According to DFT-PBE, Fe6Co6PtNi [P4mm] has a cell length a of 2.853 Å and a length of lattice vector c of 20.29 Å.

According to DFT-r2SCAN, AgInTe2 [R-3m] has a cell length a of 4.255 Å and a length of lattice vector c of 20.83 Å.

According to DFT-PBEsol, Ge substituting for As (next to 4 Al) in InGa2Al2As5 [R3m] (20% Ge) has a cell length a of 4.058 Å, a length of lattice vector c of 50.90 Å, an average of the 4 shortest interatomic distances from the doping site of 2.524 Å and a volume change per atom of 1.009 %.

According to rVV10, GeBi3SbTe7 [P3m1] has a cell length a of 4.438 Å and a length of lattice vector c of 24.17 Å.

At the DFT-PBE level, HfZr [P-6m2] shows a cell length a of 3.217 Å and a length of lattice vector c of 5.127 Å.

According to DFT-PBEsol, Ni5AuZn6 [Pmmm] has a cell length a of 3.371 Å, a lattice constant b of 5.359 Å and a length of lattice vector c of 8.048 Å.

At the PBE+D3(BJ) level, BiSbTe3 [R3m] shows a cell length a of 4.322 Å, a length of lattice vector c of 29.97 Å, a mass density of 7.330 g cm⁻³, an average nearest-neighbor distance of 3.058 Å and an average layer spacing d_avg of 9.991 Å.

Measurements on GeBi2Te4 (R-3m) find a = 4.322 Å (trigonal) and a density of 7.512 g/cm³ (trigonal, calculated from X-ray cell). According to rev-vdW-DF2, GeBi2Te4 [R-3m] has a cell length a of 4.359 Å, a length of lattice vector c of 41.44 Å, a mass density of 7.313 g cm⁻³, an average nearest-neighbor distance of 3.047 Å and an average layer spacing d_avg of 13.81 Å.

When RuSe2 (Pa-3) is measured, a = 5.93 Å (C2 (pyrite type), diffraction) and the density is 8.25 g/cm³ (pyrite). According to DFT-PBEsol, RuSe2 [Pa-3] has a cell length a of 5.917 Å, a mass density of 8.305 g cm⁻³, an average nearest-neighbor distance of 2.460 Å and a mean bond length at the Ru site for 6-fold coordination of 2.460 Å.

Experimentally, SrSe (Fm-3m) has a = 6.232 Å (NaCl type). At the DFT (LDA) level, SrSe [Fm-3m] shows a cell length a of 6.135 Å.

At the DFT (LDA) level, GeSiN2O [Cc] shows a cell length a of 9.097 Å, a lattice constant b of 5.616 Å and a length of lattice vector c of 4.964 Å.

At the DFT-r2SCAN level, Sc2GaAlO6 [R3] shows a cell length a of 5.116 Å and a length of lattice vector c of 13.48 Å.

In the lab, BeCo (Pm-3m) shows a = 2.606 Å (diffraction) and a density of 6.307 g/cm³ (X-ray density). According to DFT-PBEsol, BeCo [Pm-3m] has a cell length a of 2.566 Å, a mass density of 6.680 g cm⁻³, an average nearest-neighbor distance of 2.222 Å and a shortest nearest-neighbor distance of 2.222 Å.

At the DFT-PBEsol level, SnSiGe2 [Pmm2] shows a cell length a of 4.108 Å, a lattice constant b of 4.133 Å, a length of lattice vector c of 5.859 Å, a mass density of 4.876 g cm⁻³, an average nearest-neighbor distance of 2.491 Å and a mean bond length at the Sn site for 4-fold coordination of 2.589 Å.

At the DFT-PBE level, Cu2InAl3 [Fmm2] shows a cell length a of 4.977 Å, a lattice constant b of 8.918 Å, a length of lattice vector c of 8.815 Å, a mass density of 5.480 g cm⁻³, an average nearest-neighbor distance of 2.594 Å and a shortest nearest-neighbor distance of 2.489 Å.

At the DFT-PBE level, GeSiO4 [C2221] shows a cell length a of 7.164 Å, a lattice constant b of 7.169 Å, a length of lattice vector c of 7.110 Å, a mass density of 2.996 g cm⁻³, an average nearest-neighbor distance of 1.667 Å and a shortest nearest-neighbor distance of 1.645 Å.

Measurements on GeO2 (P3221) find a = 4.987, c = 5.652 Å (α-quartz type, 299 K) and a density of 4.228 g/cm³ (hexagonal, α-quartz type). According to DFT-PBE, alpha-quartz GeO2 [P3221] has a cell length a of 5.086 Å, a length of lattice vector c of 5.788 Å, a mass density of 4.020 g cm⁻³, an average nearest-neighbor distance of 1.780 Å and a shortest nearest-neighbor distance of 1.780 Å.

According to DFT-PBEsol, a bismuth atom occupying a tellurium lattice site in a sheet of HfSeTe (1/12 substitution) has a cell length a of 3.770 Å, an out-of-plane distance between the outermost atoms of 3.584 Å, an average of the 3 shortest interatomic distances from the doping site of 3.039 Å and a change in the in-plane area per atom of -1.337 %.

According to PBE+D3(BJ), SnReS3Se [P3m1] has a cell length a of 3.440 Å and a length of lattice vector c of 11.87 Å.

According to DFT-PBEsol, NaLiCr2F8 [Immm] has a cell length a of 6.054 Å, a lattice constant b of 6.562 Å and a length of lattice vector c of 7.149 Å.

According to DFT-PBEsol, a tantalum atom occupying a niobium lattice site in NbCu [P6_3/mmc] (1/16 substitution) has a cell length a of 3.978 Å, a length of lattice vector c of 4.670 Å, an average of the 6 shortest interatomic distances from the doping site of 2.566 Å and a volume change per atom of -0.033 %.

According to DFT-PBEsol, NbTiN2 [P3m1] has a cell length a of 3.166 Å and a length of lattice vector c of 5.678 Å.

According to rev-vdW-DF2, Te substituting for I in InI [Cmcm] (1 in 12) has a cell length a of 4.855 Å, a lattice constant b of 12.77 Å, a length of lattice vector c of 4.618 Å, an average of the 5 shortest interatomic distances from the doping site of 3.158 Å and a volume change per atom of -3.369 %.

According to DFT-PBE, LiIn2 [P-3m1] has a cell length a of 3.343 Å and a length of lattice vector c of 7.221 Å.